Computed values

compound & space group & method & remark & result & experiment \\
\hline
Ag2HgCl4 & Fd-3m, no. 227 & DFT-HSE06 & - & theoretical Eg (direct) 2.18 eV; bandgap calculated with spin–orbit coupling (SOC) 2.16 eV & - \\
VCoSi & Pnma, no. 62 & DFT-r2SCAN & - & theoretical Eg (direct) 0.18 eV & - \\
CuNiAlBr6 & R3, no. 146 & DFT-HSE06 & - & theoretical Eg (direct) 3.17 eV; bandgap calculated with spin–orbit coupling (SOC) 2.93 eV & - \\
LiBaAs & P63/mmc, no. 194 & DFT-HSE06 & - & theoretical Eg (direct) 1.54 eV; bandgap calculated with spin–orbit coupling (SOC) 1.44 eV & - \\
K2NaSbO4 & P2/c & DFT-HSE06 & - & theoretical Eg (direct) 4.06 eV & - \\
Bi2O3 & R-3c & DFT-HSE06 & - & theoretical Eg (direct) 3.69 eV; bandgap calculated with spin–orbit coupling (SOC) 2.99 eV & Bi2O3 (phase not stated): band gap = 2.8 eV (300 K, direct); Bi2O3 (β, tetragonal, P-421c): band gap = 2.58 eV \\
ScV2O4 & P31, no. 144 & DFT-r2SCAN & - & theoretical Eg (direct) 0.54 eV & - \\
Tl2Nb4O11 & C2 & DFT-HSE06 & - & theoretical Eg (direct) 3.03 eV; bandgap calculated with spin–orbit coupling (SOC) 2.98 eV & - \\
Li4Sr3Si2N6 & C2/m, no. 12 & PBE0 & - & theoretical Eg (direct) 4.11 eV; bandgap calculated with spin–orbit coupling (SOC) 3.85 eV; density ρ 3.78 g/cc; energy relative to the most stable decomposition products 69 meV atom⁻¹ & - \\
RbPb2I4Br & P21/c, no. 14 & DFT-HSE06 & - & theoretical Eg (direct) 3.42 eV; bandgap calculated with spin–orbit coupling (SOC) 2.53 eV & - \\
KBa2PCl2 & P63/mmc, no. 194 & DFT-HSE06 & - & theoretical Eg (direct) 2.07 eV; bandgap calculated with spin–orbit coupling (SOC) 2.06 eV & - \\
yttrium carbodiimide & C2/m, no. 12 & DFT-HSE06 & - & theoretical Eg (direct) 3.80 eV; density ρ 3.53 g/cc; energy relative to the most stable decomposition products 19 meV atom⁻¹ & - \\
PrPaO4 & R-3m, no. 166 & DFT-HSE06 & 4f levels left out & theoretical Eg (direct) 5.14 eV & - \\
PdAu2O4 & Fddd, no. 70 & HSEsol & - & theoretical Eg (direct) 2.23 eV; bandgap calculated with spin–orbit coupling (SOC) 2.18 eV; density ρ 10.19 g/cc; energy relative to the most stable decomposition products 136 meV atom⁻¹ & - \\
SrLaHfTaO7 & Imma, no. 74 & DFT-HSE06 & - & theoretical Eg (direct) 5.18 eV & - \\
Tl2Si2O7 & C2/m, no. 12 & DFT-HSE06 & - & theoretical Eg (direct) 3.29 eV; bandgap calculated with spin–orbit coupling (SOC) 2.67 eV; density ρ 6.84 g/cc; energy relative to the most stable decomposition products 17 meV atom⁻¹ & - \\
Pt2InS3 & P-3m1, no. 164 & DFT-HSE06 & - & theoretical Eg (direct) 0.64 eV; bandgap calculated with spin–orbit coupling (SOC) 0.19 eV; density ρ 7.98 g/cc; energy relative to the most stable decomposition products 123 meV atom⁻¹ & - \\
Zn3Al4O9 & C2/c, no. 15 & DFT-HSE06 & - & theoretical Eg (direct) 5.28 eV; density ρ 5.03 g/cc; energy relative to the most stable decomposition products 219 meV atom⁻¹ & - \\
CaMgTe2 & I-42d, no. 122 & DFT-HSE06 & - & theoretical Eg (direct) 3.56 eV; bandgap calculated with spin–orbit coupling (SOC) 3.33 eV & - \\
GaAl3O6 & P21/m, no. 11 & DFT-HSE06 & - & theoretical Eg (direct) 6.04 eV & GaAl3O6 (alloy, R-3c): band gap = 7.88 eV (film, XPS energy-loss onset) \\
Li2LaGeN3 & C2/m & DFT-HSE06 & - & theoretical Eg (direct) 2.79 eV; bandgap calculated with spin–orbit coupling (SOC) 2.78 eV; density ρ 4.29 g/cc; energy relative to the most stable decomposition products 109 meV atom⁻¹ & - \\
La2MgTiO6 & P21/c & r2SCAN+U & - & theoretical Eg (direct) 3.80 eV; bandgap calculated with spin–orbit coupling (SOC) 3.79 eV & - \\
CuZn9S9I & Pmc21, no. 26 & DFT-HSE06 & - & theoretical Eg (direct) 2.13 eV & - \\
LiHCO3 & P21 & DFT-HSE06 & - & theoretical Eg (direct) 8.13 eV & - \\